Calculated properties

In the lab, Bi2O3 (P21/c) shows a = 5.849, b = 8.166, c = 7.51 Å (monoclinic alpha, P21/c setting, on the paper's own axes).
Q: What does PBE+D3 give for α-Bi2O3 [P21/c]?
A: The lattice constant a is 5.888 Å, the lattice constant b is 8.119 Å, the lattice constant c is 7.466 Å and the cell angle β is 112.36 degrees.

Q: What does r2SCANh, Reuss's bound, as under hydrostatic pressure give for Bi2MnTe4 [R-3m]?
A: The bulk modulus is 19 GPa.

Experiment gives RbCl (Fm-3m) a formation enthalpy of -435.4 kJ/mol (B1, 298.15 K).
Q: What does DFT-LDA give for rock-salt RbCl [Fm-3m]?
A: The formation energy is -2.12 eV per atom.

Q: What does r2SCAN0 give for kesterite Cu2ZnGeS4?
A: The volume is 18.6 Å³ per atom.

Experimentally, Eu2ZnGe2OS6 (P-421m) has a = 9.397, c = 6.159 Å (powder XRD).
Task: estimate the vdW-DF-cx result for Eu2ZnGe2OS6 [P-421m].
Answer: lattice constant a 9.290 Å and lattice constant c 6.066 Å

Q: What does DFT (r2SCAN) give for Nb2CAs MAX phase?
A: The elastic constant C33 is 374 GPa, the elastic constant C44 is 171 GPa and the elastic constant C66 is 115 GPa.

In the lab, WOF4 (C2/m) shows a formation enthalpy of -1407 kJ/mol (298 K).
Q: What does DFT (PBEsol) give for WOF4 [P-1] (remark: it relaxed far from the starting structure)?
A: The formation energy is -2.59 eV per atom.

When BaSe (Fm-3m) is measured, the zone-centre TO phonon is 100 cm⁻¹.
Task: estimate the vdW-DF3-opt2 result for rock-salt BaSe.
Answer: TO phonon at Γ 109 cm⁻¹

Experiment gives KN3 (I4/mcm) an electronic permittivity of 2.3.
Task: estimate the revPBE+D3 result for tetragonal KN3 [I4/mcm].
Answer: electronic permittivity 2.47

As measured, MgS (Fm-3m) has a zone-centre LO phonon of 430 cm⁻¹ (NaCl type).
Task: estimate the r2SCAN0 result for rock-salt MgS [Fm-3m].
Answer: highest phonon at Γ with LO-TO splitting 417 cm⁻¹ and LO phonon at Γ 417 cm⁻¹

Q: What does hybrid DFT (HSE06) give for Cr2O3 [R-3c] (remark: the highest polar mode's)?
A: The TO phonon at Γ is 616 cm⁻¹.

In the lab, Fe3O4 (Fd-3m) shows an ordered moment of 3.82 μB (for Fe, A site, polarized neutron diffraction).
Q: What does HSE06+D3 give for inverse spinel Fe3O4 (remark: D3 may have made this false)?
A: The spin moment of Fe is 3.98 μB.

In experiments on CsPbBr3 (Pnma), the static permittivity is 20.5 (MHz dielectric measurement).
Q: What does r2SCAN+rVV10 give for orthorhombic CsPbBr3 [Pnma]?
A: The static dielectric constant is 17.1.

Q: What does BEEF-vdW give for NaOsO3 [Pnma]?
A: The elastic constant C33 is 258 GPa, the elastic constant C44 is 67.9 GPa and the elastic constant C66 is 73.0 GPa.

Experimentally, ZrFe2 (Fd-3m) has a bulk modulus of 148.2 GPa (C15 Laves, polycrystal, corrected for porosity, ultrasonic pulse-echo).
Task: estimate the DFT (PBEsol) result for C15 ZrFe2.
Answer: bulk modulus 176 GPa

Q: What does HSE06+D3 give for cubic perovskite KTaO3 (remark: the highest polar mode's)?
A: The TO phonon at Γ is 553 cm⁻¹.

Q: What does optB88-vdW give for Cr5Si3 [I4/mcm]?
A: The spin moment of Cr is 0.00 μB and the spin moment of Si is 0.00 μB.

Q: What does hybrid DFT (HSE06) give for Cs2AgF4 [Cmce]?
A: The lattice constant a is 14.256 Å, the lattice constant b is 6.598 Å and the lattice constant c is 6.598 Å.

Q: What does DFT (PBE) give for hexagonal Sc3In [P63/mmc]?
A: The formation energy is -0.30 eV per atom.

In the lab, FeGe2 (I4/mcm) shows a = 5.911, c = 5.001 Å (C16 type).
Q: What does DFT (PBEsol) give for CuAl2-type FeGe2?
A: The lattice constant a is 5.822 Å and the lattice constant c is 4.876 Å.

In experiments on Bi12TiO20 (I23), a = 10.15 Å (sillenite, single crystal).
Task: estimate the BLYP result for Bi12TiO20 [I23].
Answer: lattice constant a 10.569 Å

As measured, Bi2Fe4O9 (Pbam) has an ordered moment of 3.73 μB (single crystal, for Fe, 15 K, single-crystal neutron diffraction).
Task: estimate the RPBE result for mullite-type Bi2Fe4O9.
Answer: spin moment of Fe 3.63 μB and spin moment of O 0.17 μB

Q: What does vdW-DF-cx give for Ag2PdO2 [Immm]?
A: The formation energy is -0.24 eV per atom.

Q: What does vdW-DF3-opt2 give for Ta2NiS5 [Cmcm]?
A: The formation energy is -0.99 eV per atom.